{"compound": "AgBaOBr", "space_group": "Pmma", "method": "DFT-PBE", "volume [Å3/atom]": 31}
{"compound": "K2PdSe2", "space_group": "Immm", "method": "optB86b-vdW", "volume [Å3/atom]": 27}
{"compound": "Na3AgCoO4", "space_group": "P1", "method": "DFT-r2SCAN", "volume [Å3/atom]": 15}
{"compound": "La2ZnBi4", "space_group": "P-4m2", "method": "DFT-r2SCAN", "volume [Å3/atom]": 31}
{"compound": "MgIrGa", "space_group": "I4mm", "method": "DFT-r2SCAN", "volume [Å3/atom]": 15}
{"compound": "MnSnO2(OH)2", "space_group": "Fdd2", "method": "r2SCAN+rVV10", "volume [Å3/atom]": 9}
{"compound": "Ta2Ru", "space_group": "I4/mmm", "method": "DFT-r2SCAN", "volume [Å3/atom]": 16}
{"compound": "Gd4Ag9In3", "space_group": "I4/mmm", "method": "DFT-r2SCAN", "volume [Å3/atom]": 21}
{"compound": "paramelaconite (Cu4O3)", "method": "DFT-r2SCAN", "volume [Å3/atom]": 12, "observed": "volume 12.09 Å³/atom (diffraction)"}
{"compound": "Tl2Cd3Te4", "space_group": "I-42d", "method": "r2SCAN+rVV10", "volume [Å3/atom]": 32}
{"compound": "BaRuAsF", "space_group": "P4/nmm", "method": "DFT-r2SCAN", "volume [Å3/atom]": 21}
{"compound": "YHfNbO6", "space_group": "P-1", "method": "DFT-r2SCAN", "volume [Å3/atom]": 12}